Simulation summary

With LAK, we obtain for Sc2InAl3N6 [Cm] a computed largest energy gap near the Fermi level of 2.428 eV and a computed ε(lowest unoccupied) − ε(highest occupied) of 2.428 eV.
Calculations on a neutral Al vacancy (site 4 of 7) in Al7P2As5 [R3m] (56-atom cell) with HSEsol (remark: doubtful: the moment doesn't fit the electron count, so bands are partly filled on this k-mesh) yield a computed largest energy gap near the Fermi level of 0.745 eV, a computed ε(lowest unoccupied) − ε(highest occupied) of 0.000 eV, a net magnetic moment of the simulation cell (spin only) of 1.5 Bohr magnetons and a maximum atom-resolved spin moment of 0.337 Bohr magnetons.
Experimentally, BiI (C2/m) has a band gap of 0.12 eV (at 316 K, by angle-resolved photoemission, on a single crystal). Calculations on beta-bismuth(I) iodide [No. 12] with HSEsol yield a computed largest energy gap near the Fermi level of 0.936 eV and a computed ε(lowest unoccupied) − ε(highest occupied) of 0.936 eV.
As measured, ZnO (P63mc) has a band gap of 3.37 eV (300 K). Calculations on wurtzite ZnO [P63mc] with GW (G0W0 from PBE) yield a computed largest energy gap near the Fermi level of 1.866 eV and a computed ε(lowest unoccupied) − ε(highest occupied) of 1.866 eV.
With HSE06@PBE, we obtain for Ga5 In1 P6 [No. 156] a computed largest energy gap near the Fermi level of 1.596 eV and a computed ε(lowest unoccupied) − ε(highest occupied) of 1.596 eV.
With HSE06, we obtain for Sb substituting for Te in a sheet of MoTe2 (12.5% Sb) (remark: doubtful: the run may have ended in a false, metastable or unconverged electronic or spin state) a computed largest energy gap near the Fermi level of 1.266 eV.
With HSE06, we obtain for an iridium-for-rhodium substitution in Mg1 O4 Rh2 [No. 141] (substituted fraction x = 1/8) a computed largest energy gap near the Fermi level of 2.546 eV and a computed ε(lowest unoccupied) − ε(highest occupied) of 2.546 eV.
With PBEsol+D3, we obtain for Cd2ZnTe3 [I-4m2] a computed largest energy gap near the Fermi level of 0.744 eV and a computed ε(lowest unoccupied) − ε(highest occupied) of 0.744 eV.
Calculations on Bi2FeAlO6 [R3] with PBEsol (remark: not the ground state) yield a computed largest energy gap near the Fermi level of 0.771 eV and a computed ε(lowest unoccupied) − ε(highest occupied) of 0.771 eV.
With rev-vdW-DF2, we obtain for Ge2 Si3 [No. 12] a computed largest energy gap near the Fermi level of 0.557 eV and a computed ε(lowest unoccupied) − ε(highest occupied) of 0.557 eV.
Calculations on barium dioxide (BaO₂) [No. 62] with HSE06+D3(BJ) yield a computed largest energy gap near the Fermi level of 5.148 eV and a computed ε(lowest unoccupied) − ε(highest occupied) of 5.148 eV.
Calculations on Ge1 Si3 [No. 8] with PBE+rVV10L yield a computed largest energy gap near the Fermi level of 0.454 eV and a computed ε(lowest unoccupied) − ε(highest occupied) of 0.454 eV.
Calculations on ScInSi2O7 [C2] with r2SCAN yield a computed largest energy gap near the Fermi level of 4.287 eV and a computed ε(lowest unoccupied) − ε(highest occupied) of 4.287 eV.
With TPSS, we obtain for a neutral lithium interstitial in Al2 Ga3 In1 N6 [No. 156] (supercell size: 36 atoms) a computed largest energy gap near the Fermi level of 0.979 eV and a computed ε(lowest unoccupied) − ε(highest occupied) of 0.000 eV.
Calculations on S3 Se1 Sn2 [No. 156] with PBE0@PBE yield a computed largest energy gap near the Fermi level of 1.991 eV and a computed ε(lowest unoccupied) − ε(highest occupied) of 1.991 eV.
With r2SCAN, we obtain for a bismuth-for-silicon substitution (site 1 of 2) in Ge1 N4 Si2 [No. 11] (substituted fraction x = 1/8) a computed largest energy gap near the Fermi level of 1.304 eV and a computed ε(lowest unoccupied) − ε(highest occupied) of 0.000 eV.
Calculations on a bromine-for-sulfur substitution (next to 2 Hf and 1 Sn) in Hf1 S4 Sn1 [No. 74] (substituted fraction x = 1/16) with PBEsol yield a computed largest energy gap near the Fermi level of 0.399 eV and a computed ε(lowest unoccupied) − ε(highest occupied) of 0.000 eV.
In experiments on Sc2O3 (Ia-3), the band gap is 6.3 eV. Calculations on scandium(III) oxide (Sc₂O₃) [No. 167] with r2SCANh yield a computed largest energy gap near the Fermi level of 5.666 eV and a computed ε(lowest unoccupied) − ε(highest occupied) of 5.666 eV.
With WC, we obtain for Al3 As2 Ga2 In1 P4 [No. 1] a computed largest energy gap near the Fermi level of 1.286 eV and a computed ε(lowest unoccupied) − ε(highest occupied) of 1.286 eV.
With HSE06@PBE, we obtain for a neutral oxygen vacancy defect in γ-lithium metaaluminate (supercell size: 32 atoms) a computed largest energy gap near the Fermi level of 4.612 eV and a computed ε(lowest unoccupied) − ε(highest occupied) of 4.612 eV.
Calculations on a neutral Se-on-S antisite in Zn4SeS3 [P-43m] (32-atom cell) with PBEsol yield a computed largest energy gap near the Fermi level of 1.768 eV and a computed ε(lowest unoccupied) − ε(highest occupied) of 1.768 eV.
Calculations on an arsenic-for-sulfur substitution (next to 3 Hf) in Hf1 S2 Se2 Zr1 [No. 156] (1-in-8 doping, with +2.4% equibiaxial strain parallel to (0001)) with HSE06 (remark: doubtful) yield a computed largest energy gap near the Fermi level of 0.588 eV, a net magnetic moment of the simulation cell (spin only) of 0.500 Bohr magnetons and a maximum atom-resolved spin moment of 0.107 Bohr magnetons.
Calculations on Cd substituting for Ga (site 1 of 4) in a sheet of In2Ga4SeS5 (1 in 12) with PBE yield a computed largest energy gap near the Fermi level of 1.158 eV and a computed ε(lowest unoccupied) − ε(highest occupied) of 0.256 eV.
As measured, undoped AlN (2H, P63mc) has a band gap of 6.2 eV (300 K). Calculations on an iron-for-aluminum substitution in aluminium nitride (AlN) (1-in-18 doping, with -0.5% equibiaxial strain parallel to (0001)) with PBEsol yield a computed largest energy gap near the Fermi level of 1.253 eV and a computed ε(lowest unoccupied) − ε(highest occupied) of 1.123 eV.
Calculations on a zinc-for-aluminum substitution in Al1 As1 Ga1 P1 [No. 25] (substituted fraction x = 1/8) with LDA yield a computed largest energy gap near the Fermi level of 1.114 eV and a computed ε(lowest unoccupied) − ε(highest occupied) of 0.000 eV.
Calculations on a neutral native silicon interstitial in Cd1 N2 Si1 [No. 160] (supercell size: 28 atoms) with PBE+D3 yield a computed largest energy gap near the Fermi level of 0.655 eV and a computed ε(lowest unoccupied) − ε(highest occupied) of 0.655 eV.
Calculations on a phosphorus-for-sulfur substitution (site 6 of 6) in Cd2 S3 Zn1 [No. 156] (dopant: P, 16.7%) with PBE yield a computed largest energy gap near the Fermi level of 0.281 eV and a computed ε(lowest unoccupied) − ε(highest occupied) of 0.000 eV.
With LDA, we obtain for an arsenic-for-sulfur substitution (site 3 of 4) in Hg1 S4 Zn3 [No. 6] (biaxially strained by +2% in the (010) plane ({11-20} in parent hexagonal indices), 1 out of 16 replaced) a computed largest energy gap near the Fermi level of 0.756 eV and a computed ε(lowest unoccupied) − ε(highest occupied) of 0.000 eV.
As measured, Al2SiO5 (Pnnm) has a band gap of 9.2 eV (andalusite, 300 K, normal-incidence specular reflectance). Calculations on andalusite (Al₂SiO₅) with PBEsol yield a computed largest energy gap near the Fermi level of 4.875 eV and a computed ε(lowest unoccupied) − ε(highest occupied) of 4.875 eV.
With BLYP+D3(BJ), we obtain for Al1 Ga1 O4 Zn1 [No. 74] a computed largest energy gap near the Fermi level of 3.404 eV and a computed ε(lowest unoccupied) − ε(highest occupied) of 3.404 eV.
As measured, undoped LiBr (rock salt, Fm-3m) has a band gap of 7.6 eV (mostly low-temperature values). With LDA, we obtain for a neutral Br vacancy in LiBr [I4/mmm] (under +2% of biaxial strain in the (001) plane, 32-atom cell) a computed largest energy gap near the Fermi level of 3.453 eV and a computed ε(lowest unoccupied) − ε(highest occupied) of 0.295 eV.
With r2SCAN, we obtain for a tin-for-gallium substitution (site 2 of 3) in Al1 Ga3 S6 [No. 146] (substituted fraction x = 1/9) (remark: doubtful: the moment doesn't fit the electron count, so bands are partly filled on this k-mesh) a computed largest energy gap near the Fermi level of 1.117 eV and a computed ε(lowest unoccupied) − ε(highest occupied) of 0.000 eV.